Simulation summary

cubic lead niobium zirconium oxide Pb<sub>2</sub>NbZrO<sub>6</sub> (Fm-3m, cubic)
functional: MACE-MPA-0 (machine-learned potential)
remark: without LO-TO splitting
highest optical phonon frequency at Γ: 672 cm^-1

GeBi<sub>2</sub>Te<sub>4</sub>, nanosheet
functional: PBE
remark: without LO-TO splitting
highest optical phonon frequency at Γ: 176 cm^-1

cubic barium titanium tin oxide Ba<sub>2</sub>TiSnO<sub>6</sub> (Fm-3m, cubic)
functional: PBEsol
remark: without LO-TO splitting
highest optical phonon frequency at Γ: 740 cm^-1

gallium-I, uniaxially strained by +1% along [010]
functional: PBEsol
remark: without LO-TO splitting
highest optical phonon frequency at Γ: 238 cm^-1
experimental value: unstrained Ga (Cmce): highest zone-centre phonon 246 cm⁻¹ (Raman scattering)

trigonal Ge<sub>5</sub>Si (P3m1, trigonal), at 1.5 GPa
functional: PET-OMat-S (machine-learned potential)
remark: without LO-TO splitting
highest optical phonon frequency at Γ: 388 cm^-1

trigonal aluminum tantalum carbide AlTaC<sub>2</sub> (P3m1, trigonal)
functional: PET-OMat-S (machine-learned potential)
remark: without LO-TO splitting
highest optical phonon frequency at Γ: 763 cm^-1

ScCu4Al8 (I4/mmm)
functional: PET-MAD-S 1.6 (machine-learned potential)
remark: without LO-TO splitting
highest optical phonon frequency at Γ: 394 cm^-1

orthorhombic GeSi<sub>2</sub> (Imma, orthorhombic)
functional: r²SCAN
remark: without LO-TO splitting
highest optical phonon frequency at Γ: 504 cm^-1

rocksalt lead selenide (Fm-3m, cubic)
functional: LDA
remark: without LO-TO splitting
highest optical phonon frequency at Γ: 47 cm^-1
experimental value: zone-centre TO phonon 5.5 meV, or 44.4 cm⁻¹ (rock-salt)

Pb4SnTe5 (I4/mmm)
functional: GFN1-xTB (tight binding)
remark: without LO-TO splitting
highest optical phonon frequency at Γ: 184 cm^-1

Tl2As2SnS6 (P-3)
functional: PBE
remark: without LO-TO splitting
highest optical phonon frequency at Γ: 379 cm^-1

tetragonal Ti<sub>4</sub>CAs (I-4m2, tetragonal)
functional: SevenNet-l3i5 (machine-learned potential)
remark: without LO-TO splitting
highest optical phonon frequency at Γ: 630 cm^-1

tetragonal AgCoAl intermetallic (I4mm, tetragonal), biaxial ε<sub>∥</sub> = +3%, (001) plane
functional: MACE-MPA-0 (machine-learned potential)
remark: without LO-TO splitting
highest optical phonon frequency at Γ: 262 cm^-1

CsCl-type rubidium chloride
functional: PBEsol
remark: without LO-TO splitting
highest optical phonon frequency at Γ: 102 cm^-1
experimental value: RbCl (Fm-3m): highest zone-centre phonon 118 cm⁻¹ (film, far-infrared transmission)

cubic Ga<sub>4</sub>PN<sub>3</sub> (P-43m, cubic), at 15 GPa
functional: LDA
remark: without LO-TO splitting
highest optical phonon frequency at Γ: 635 cm^-1

cubic lanthanum indium nitride La<sub>3</sub>InN (Pm-3m, cubic), in the Lu<sub>3</sub>InN lattice
functional: SevenNet-l3i5 (machine-learned potential)
remark: without LO-TO splitting
highest optical phonon frequency at Γ: 313 cm^-1